Formula & Space group & System & Method & Remark & Result & measured \\
\hline
Cs$_5$H$_4$Br & #12 & - & PBEsol & - & lowest optical phonon at the zone centre (negative if imaginary) 26.82 cm⁻¹ & - \\
Y-Sn compound YSn$_3$ & - & thin (111)-oriented layer, about 11 Å thick, with Pb for the outermost Sn & r2SCAN & - & theoretical band gap 0.00 eV & - \\
MnNi$_2$S$_6$ (manganese nickel sulfide) & #12 & 2D slab, 1 layer & LDA & doubtful: it includes the strain energy of another functional's geometry & formation energy -0.39 eV per atom & - \\
VNbO$_4$ (vanadium niobium oxide) & #12 & - & HSE06 & - & formation energy -2.82 eV per atom & - \\
Ta$_7$NbN$_4$ (tantalum niobium nitride) & #156 & neutral V$_{\mathrm{Ta}}$ (site 1 of 7), 48-atom cell & r2SCAN & - & density of states within about 0.4 eV of the Fermi level 0.415 states/eV per atom & - \\
Ba$_2$MgAu$_4$Si$_3$ (barium magnesium gold silicide) & #115 & As$_{\mathrm{Si}}$ (4-fold site), 1 in 12 & SevenNet-l3i5 (machine-learned potential) & - & substitution energy -0.49 eV & - \\
La$_2$AuGe (lanthanum gold germanide) & - & thin (110)-oriented layer, about 10 Å thick (on the ordered crystal's own axes) & HSE06 & - & density of states within about 0.2 eV of the Fermi level 0.618 states/eV per atom & - \\
Sr2PdZn5 & P21/m & Ga substituting for Zn (3-fold site), 1 in 20 & r2SCAN & - & substitution energy -0.37 eV & - \\
CuPdBiSe3 & P212121 & - & r2SCAN & - & volume 23.1 Å³ per atom & volume = 22.66 Å³/atom (diffraction) \\
Zr4TiN5 & I4/m & (110) surface, 10.0 Å film & r2SCAN & - & work function 2.23 eV & - \\
LaFe2PN & Cmcm & - & PBEsol & without LO-TO splitting & highest zone-center phonon frequency 788 cm⁻¹ & - \\
BaZrWN$_4$ (barium zirconium tungsten nitride) & #11 & - & r2SCAN & - & theoretical smallest direct gap 2.221 eV & - \\
NiPt7Cu & Imm2 & - & SevenNet-l3i5 (machine-learned potential) & - & formation energy -0.04 eV per atom & - \\
BaRuPtO$_6$ (barium ruthenium platinum oxide) & #149 & (11$\bar{2}$0) facet, 10.5 Å film & PBEsol & - & surface energy 0.88 J/m² & - \\
Pd$_4$Te (palladium telluride) & #114 & (110) facet, 3.8 Å film & r2SCAN & - & work function 4.73 eV & - \\
TaNb4Si3 & I4/mcm & (100) surface, 10.0 Å film & r2SCAN & - & mean distance to the nearest neighbour 2.591 Å; distance between the film's outermost nuclei 9.075 Å; shortest distance between two atoms 2.540 Å & - \\
(110)-oriented IrRb$_2$O$_2$F$_4$ surface & #12 & 20.7 Å film & r2SCAN & - & surface energy 0.25 J/m² & - \\
α-Ga2O3 & R-3c & Pd substituting for Ga, 1 in 16 & r2SCAN+D3(BJ)-ATM & - & substitution energy 4.96 eV & - \\
SrCa2Au3 & P4/mmm & (101) surface, 10.3 Å film & HSE06 & - & theoretical band gap 0.00 eV & - \\
LiScPdSn & F-43m & Tl substituting for Sn, 1 in 8 & vdW-DF & doubtful: it includes the strain energy of another functional's geometry & substitution energy 1.16 eV & - \\
Au-Sn compound Au$_3$Sn$_4$ & #12 & (100) facet, 11.3 Å film & HSEsol & - & density of states within about 0.2 eV of the Fermi level 0.332 states/eV per atom & - \\
Cu$_2$GeS$_3$ (copper germanium sulfide) & #44 & - & HSEsol & - & density of states within about 0.4 eV of the Fermi level 0.011 states/eV per atom & - \\
Y2TeS & P63/mmc & (11-20) surface, 10.0 Å film & vdW-DF2 & - & work function 3.46 eV & - \\
Ti-Ta-Mn compound Ti$_3$TaMn$_2$ & #123 & (110) facet, 8.4 Å film & r2SCAN+rVV10 & - & work function 4.63 eV & - \\
ScPt$_5$P (scandium platinum phosphide) & #123 & neutral V$_{\mathrm{Pt}}$ (12-fold site), 28-atom cell, from the pure elements & PET-MAD-S 1.6 (machine-learned potential) & - & formation energy 1.31 eV & - \\
Mg-Rh-Ag compound Mg$_5$RhAg & #123 & Au$_{\mathrm{Ag}}$, 1 in 4 & PBEsol & - & density of states within about 0.4 eV of the Fermi level 0.409 states/eV per atom & - \\
Ca2ScAl2Se6 & C2 & - & r2SCAN & - & mean distance from Sc to its 6 nearest neighbours 2.715 Å; mean distance from Al to its 6 nearest neighbours 2.636 Å & - \\
In-Cu-Ga compound InCu$_2$Ga & #123 & - & r2SCAN & - & density of states within about 0.4 eV of the Fermi level 0.301 states/eV per atom & - \\
V$_2$Te$_3$ (vanadium telluride) & #167 & - & LDA & - & density of states within about 0.4 eV of the Fermi level 0.759 states/eV per atom; largest spin moment on one atom 1.797 μB & - \\
SrNiGe$_2$ (strontium nickel germanide) & #10 & - & r2SCAN & - & lattice constant a 4.146 Å; lattice constant b 4.442 Å; lattice constant c 8.872 Å & - \\
ZrSe$_2$ (zirconium diselenide) & #29 & S$_{\mathrm{Se}}$ (4-fold site), 1 in 16 & r2SCAN & - & theoretical widest gap near the Fermi level 0.915 eV; theoretical gap between filled and empty levels 0.915 eV & undoped ZrSe2 (1T, P-3m1): band gap = 1.1 eV \\
CdHgZnSe$_3$ (cadmium mercury zinc selenide) & #8 & - & PBEsol & - & bulk modulus 55 GPa & - \\